We ran vdW-DF-cx on Pd4Pt5 in I4/mmm, #139 and found that its DOS near EF (about ±0.4 eV) is 1.608 states/eV per atom.
We ran GAM on a neutral He interstitial (He(i)) in CaMg11Pd in P-1, #2 (26-atom cell, from the pure elements) (remark: doubtful: it includes the strain energy of another functional's geometry) and found that its E_f is 1.58 eV.
We ran DFT (PBEsol) on a (10-10) slab of Sr2NiCu in P63/mmc, #194 (10.8 Å film) and found that its DOS near EF (about ±0.2 eV) is 0.618 states/eV per atom.
We ran DFT (r2SCAN) on a H-for-O substitution (H(O)) (site 2 of 4) in YTiSi2O7 in C2, #5 (7.14% H) and found that its computed widest DOS gap near the Fermi level EF is 3.244 eV and its computed energy separation between the highest filled and lowest empty states is 0.044 eV.
When a two-dimensional (2D) nanosheet of CoO8Cl2 is calculated with HSE12s, the IP is 10.23 eV.
We ran DFT (r2SCAN) on Ti2TaMoCo8 in Pmm2, #25 (remark: doubtful) and found that its cell length a is 4.734 Å, its unit cell dimension b is 4.748 Å and its cell length c is 6.691 Å.
We ran PET-OMAD-S (machine-learned potential) on neutral Ge on the Hf site (Ge(Hf)) in Na2GeHfSe4 in P2/m, #10 (32-atom cell, from the pure elements) and found that its E_f is 3.46 eV.
When a sheet of WMoS3Se in Pmc21 (3 layers) is calculated with HSE06+D3 (remark: doubtful), the EA is 4.72 eV.
We ran hybrid DFT (HSE06) on ordered Hg0.4Zn0.6Se0.4Te0.6 in R3m, #160 and found that its computed energy gap is 0.74 eV.
When Ti2Ni3Cu in P-3m1, #164 is calculated with DFT (PBEsol), the B0 is 184 GPa.
We ran hybrid DFT (HSE06) on Mg3Hf2TaN6 in C2/m, #12 (remark: doubtful: it includes the strain energy of another functional's geometry) and found that its ΔEf is -1.38 eV/atom.
When the (110) surface of Mg8Bi in I4/mmm (13.7 Å film) is calculated with optB86b-vdW, the electron work function is 3.86 eV.
We ran DFT (PBEsol) on the (10-11) surface of Mn3Sn2 in R-3m (4.5 Å film) (remark: not the ground state; doubtful) and found that its computed energy gap is 0.00 eV.
When a Ta-for-Ti substitution (Ta(Ti)) in TiNb2Ru3 in P4/mmm, #123 (1 in 4) is calculated with DFT (PBEsol), the DOS near EF (about ±0.4 eV) is 0.912 states/eV per atom.
We ran DFT (LDA) on a neutral vacant Al site (Va(Al)) (next to 5 Ni and 3 Ru) in RuNi2Al3 in P-3m1, #164 (36-atom cell) and found that its DOS near EF (about ±0.4 eV) is 0.493 states/eV per atom.
When a neutral vacant Cu site (Va(Cu)) in Ba2AuCu in Pmc21, #26 (32-atom cell) is calculated with HSE03, the DOS near EF (about ±0.4 eV) is 0.618 states/eV per atom.
When the (001) surface of TlI3 in Pnma (4.8 Å film) is calculated with WC, the computed energy gap is 1.87 eV.
We ran WC on a (001) slab of Rh4Ni in Immm, #71 (6.6 Å film) and found that its DOS near EF (about ±0.2 eV) is 1.991 states/eV per atom, its spin polarisation near the Fermi level is -0.87 % and its largest single-site spin moment (m_max) is 0.492 μ_B.
When FeIr3 in P4/mmm is calculated with SOGGA, the DOS near EF (about ±0.4 eV) is 1.084 states/eV per atom and the largest single-site spin moment (m_max) is 2.211 μ_B.
We ran DFT (r2SCAN) on Hf substituting for V in Ba3V2O8 in R-3m (1 in 4) (remark: doubtful) and found that its ΔE_sub is 2.10 eV.
When a (100) slab of CaPd4In2 in I4/mcm, #140 (7.9 Å film) is calculated with hybrid DFT (HSE06) (remark: doubtful: it includes the strain energy of another functional's geometry), the surface energy per unit area is 1.14 J/m2.
We ran r2SCAN+D3(BJ)-ATM on a neutral O interstitial (O(i)) in ordered TaW1.5Mo1.5 in Pmm2, #25 (32-atom cell, from the pure elements) (remark: doubtful: it includes the strain energy of another functional's geometry) and found that its E_f is -0.92 eV.
We ran DFT (PBEsol) on neutral Sc on the Sn site (Sc(Sn)) in Sc3SnN2 in P63/mmc, #194 (36-atom cell, from the pure elements) and found that its E_f is 1.92 eV.
We ran PBEsol+DMFT on a Mo-for-Ti substitution (Mo(Ti)) in TiTaSn4 in I4/mcm, #140 (1 in 4) and found that its long-time d-shell moment in the paramagnet (maximum over sites) is 0.531 μ_B and its instantaneous d-shell moment (maximum over sites) is 1.828 μ_B.
When a (110) slab of MgScZr2 in P4mm, #99 (8.9 Å film) is calculated with PET-MAD-S 1.6 (machine-learned potential), the surface energy per unit area is 1.35 J/m2.
We ran hybrid DFT (HSE06) on a (010) slab of Au6In3Sb2 in P21/c, #14 (11.3 Å film) (remark: doubtful) and found that its DOS near EF (about ±0.2 eV) is 0.260 states/eV per atom.
When a (11-20) slab of AgCl in R3m, #160 (6.3 Å film) is calculated with HSE12, the computed smallest direct gap is 3.708 eV. As measured, bulk AgCl (Fm-3m) has a smallest direct gap of 5.1 eV (roughly, at an unstated temperature, from the absorption edge).
When a two-dimensional (2D) nanosheet of SiBiTe3 in P-31m, #162 (2 layers) is calculated with HSE06+D3, the IP is 5.47 eV.
When a (010) slab of CuCd2InSe4 in Cm, #8 (8.4 Å film) is calculated with HISS, the computed smallest direct gap is 2.079 eV. As measured, bulk CuCd2InSe4 (alloy, F-43m) has a band gap of 1.05 eV.
When Ga6P4SbAs in C222 is calculated with evGW0@r2SCAN, the computed widest DOS gap near the Fermi level EF is 1.517 eV and the computed energy separation between the highest filled and lowest empty states is 1.517 eV.
We ran HISS on a (010) slab of roterbärite (CuPdBiSe3) (7.9 Å film) and found that its EA is 5.03 eV.
We ran MACE-MPA-0 (machine-learned potential) on Cr substituting for V in ZrV4Mo in F-43m (1 in 16) and found that its ΔE_sub is 0.05 eV.